Simulation summary

ZnIn₂SnN₄ (#31); hybrid DFT (HSE06); volume: 14.4 Å³/atom
BaSrTa₂O₄N₂ (#51); r²SCAN+rVV10; volume: 13.4 Å³/atom
HfSb2 (C2/m); r²SCAN+rVV10; volume: 24.3 Å³/atom; vs observed: HfSb2 (Pnnm): volume 24.00 Å³/atom (diffraction)
NdAuIn (#189); DFT (r2SCAN); volume: 24.3 Å³/atom; vs observed: volume 23.64 Å³/atom (diffraction)
Zn2InTi2TaO10 (Pbcm); r²SCANh; volume: 12.2 Å³/atom
ScZr₃C₂ (#166); DFT (r2SCAN); volume: 17.4 Å³/atom
MgGa₂I₈ (#12); r²SCAN+rVV10; volume: 39.2 Å³/atom
InTi8Si15O47F (P1); r²SCANh; volume: 11.7 Å³/atom
Zr₈Rh₄B₁₉ (#164); DFT (r2SCAN); volume: 10.4 Å³/atom
Ti₅Re₂O₁₄ (#14); DFT (r2SCAN); volume: 10.6 Å³/atom
SrBi2 (P4/mmm), no spin; r²SCAN+rVV10; volume: 37.5 Å³/atom
Cs₆C₃₂Te₉ (#44); r²SCAN+rVV10; volume: 21.1 Å³/atom
CsRbHf₄Zr₄N₁₀ (#26); r²SCAN+rVV10; volume: 13.6 Å³/atom
RbVN₂ (#61); r²SCAN+rVV10; volume: 16.7 Å³/atom
Ti₂TaO₂N (#38); DFT (PBEsol); volume: 10.4 Å³/atom
Ca₆Cu₂₂In (#225); DFT (r2SCAN); volume: 15.8 Å³/atom
Cu₉O₄ (#166); DFT (r2SCAN); volume: 12.5 Å³/atom
Ti₂₄Ge₅N₂₁ (#164); DFT (r2SCAN); volume: 10.7 Å³/atom
Li₈Ca₅MgSi₄N₁₂ (#12); DFT (r2SCAN); volume: 10.9 Å³/atom
MoRe3Al2 (P4mm); DFT (r2SCAN); volume: 14.5 Å³/atom
Sc33GeN31 (P4mm); DFT (r2SCAN); volume: 11.8 Å³/atom
MoAs23Te12Se24 (P1); r²SCAN+rVV10; volume: 26.0 Å³/atom
Sr₈ZrTi₆TeO₂₄ (#2); r²SCANh; volume: 12.5 Å³/atom
Sc2Ti5MoN8 (C2/m); DFT (r2SCAN); volume: 9.9 Å³/atom
chalcopyrite BeSiAs₂ (#122); r²SCAN+rVV10; volume: 18.8 Å³/atom
SrCaW2O8 (C2/m); PBE0; volume: 18.1 Å³/atom
La₄Ti₃O₁₂ (#147); DFT (r2SCAN); volume: 12.6 Å³/atom; vs observed: La4Ti3O12 (R-3): volume 12.33 Å³/atom (diffraction)
ZrCd (#63); DFT (PBEsol); volume: 21.7 Å³/atom
Zn₅O₄S (#82); DFT (r2SCAN); volume: 13.0 Å³/atom
NaIn₇V₇O₂₈(ClO₄) (#1); r²SCANh; volume: 13.6 Å³/atom
Ca₃V₁₂O₂₉(BO₃) (#1); hybrid DFT (HSE06); volume: 13.6 Å³/atom
Ti₂TaB₄Bi (#59); r²SCAN+rVV10; volume: 12.4 Å³/atom